Simulation summary

Ag2Cu3 (C2/m)
functional: hybrid DFT (HSE06)
theoretical band gap: 0.00 eV

tetragonal CaZrN2 (P4/nmm)
functional: TASK
theoretical band gap: 2.39 eV

tetragonal Zn4SnSe5 (I4/mmm)
functional: DFT (PBEsol)
theoretical band gap: 0.00 eV

rhombohedral InAlP2 (R3m)
functional: evGW0@r²SCAN
theoretical band gap: 2.05 eV
measured: Al0.5In0.5P (alloy, F-43m): smallest direct gap = 2.69 eV (film, 5 K)

hexagonal MgMoN2 (P63/mmc), +1.5% biaxial strain parallel to (10-10)
functional: hybrid DFT (HSE06)
theoretical band gap: 1.26 eV

rhombohedral SnMoS4 (R3m)
functional: r²SCAN+rVV10
theoretical band gap: 0.23 eV

tetragonal VRhCoZn (I-4m2), at p = 20 GPa
functional: hybrid DFT (HSE06)
theoretical band gap: 0.00 eV

monoclinic CaBiF5 (C2/c)
functional: DD-r²SCANH
theoretical band gap: 7.91 eV

YZrIr2Al (I-4m2), -2.4% uniaxial strain along [001]
functional: hybrid DFT (HSE06)
theoretical band gap: 0.00 eV

trigonal ScInGa2N4 (P3m1), at p = 4.5 GPa
functional: CAM-B3LYP
theoretical band gap: 5.31 eV

monoclinic Al4TiO8 (C2/m)
functional: hybrid DFT (HSE06)
theoretical band gap: 4.17 eV

monoclinic BaSrBiTaO6 (Cm)
functional: LC-ωPBE+SOC
theoretical band gap: 8.04 eV

monoclinic Ti2MoAl2 (C2/m)
functional: r²SCAN+SOC
theoretical band gap: 0.00 eV

cubic MnRuPdAl (F-43m), at the lattice parameters of MnRuNiAl
functional: hybrid DFT (HSE06)
theoretical band gap: 0.00 eV

monoclinic Sr2PbSiCl2 (C2/c)
functional: DFT (LDA)
theoretical band gap: 0.00 eV

Mn4S3Te (Cm), on the lattice of Cd4S3Te
functional: hybrid DFT (HSE06)
theoretical band gap: 1.31 eV